According to DFT-PBEsol, ordered Hf$_{0.5}$Zr$_{0.5}$SiO$_4$ in Amm2 has a formation energy from the elements of -2.75 eV atom⁻¹. At the DFT-PBE level, ordered Hf$_{0.2}$Zr$_{0.8}$N in Immm (remark: doubtful: it includes the strain energy of another functional's geometry) shows a formation energy from the elements of -1.74 eV atom⁻¹. At the DFT (r2SCAN) level, TiCu$_3$O$_4$ in P2/m (at 1.5 GPa) shows a magnetic moment of 0.12 μ_B/atom. At the GFN1-xTB (tight binding) level, In2AlP3 in P3m1 (-1.6% uniaxial strain along [0001]) shows an atomic volume of 24.4 Å³ per atom. Measurements on NdSb (Fm-3m) find an ordered moment of 2.9 μB (for Nd, give or take 0.2). According to DFT-PBEsol, NdSb in I4/mmm has an electronic density of states near the Fermi level (within about 0.4 eV) of 2.779 states/eV per atom and a max. atomic spin moment m$_s$ of 3.004 μB. At the DFT (LDA) level, ordered Ga$_{0.5}$Al$_{0.5}$BN$_2$ in Amm2 (-1% [100] uniaxial strain) shows a hole effective mass (harmonic mean over directions) of 0.633 m₀. According to DFT (r2SCAN), YScGa4N6 in Cm (-0.8% biaxial strain in the (100) plane) has a unit-cell edge length a of 5.869 Å, a b-axis lattice constant of 10.03 Å, a cell length c of 5.180 Å, a crystallographic density D$_x$ of 5.409 g/cm^3, a nearest-neighbor distance averaged over all atoms of 1.983 Å and a shortest Sc nearest-neighbour distance of 2.112 Å. According to rSCAN, NdAu₂Ge₂ in I4/mmm has a formation energy from the elements of -0.58 eV atom⁻¹. Experiment gives Re (P63/mmc) at ambient pressure a volume of 14.71 Å³/atom (diffraction). At the DFT (LDA) level, hcp Re in P63/mmc (at 15 GPa) shows an atomic volume of 13.9 Å³ per atom. According to MACE-MPA-0+D3(BJ) (machine-learned potential), CaZn$_3$O$_4$ in Amm2 (biaxial ε$_∥$ = +2%, (010) plane) has a strain energy of 5.907 meV/atom and an avg. in-plane stress (+ = tension) of 3.398 GPa. According to PET-OMAD-S (machine-learned potential), Si5C2Ge3 in I-4m2 has an atomic volume of 16.1 Å³ per atom. According to DFT-PBE, CuIn$_4$ in I4/mmm (+3% [100] uniaxial strain) has an atomic volume of 23.8 Å³ per atom. According to MACE-MPA-0 (machine-learned potential), BaSrTi2O6 in Fm-3m has a formation energy from the elements of -3.25 eV atom⁻¹. According to revPBE, a sheet of AuGaSeTe has an electronic density of states near the Fermi level (within about 0.2 eV) of 0.613 states/eV per atom. At the DFT-PBE level, Al₂YLuO₆ in Fm3̄m, cubic (at 8 GPa) shows a computed band gap of 3.10 eV. At the r2SCAN+D3(BJ) level, trigonal Se in P3221 (at 6 GPa) shows a volume change of -18.59 %.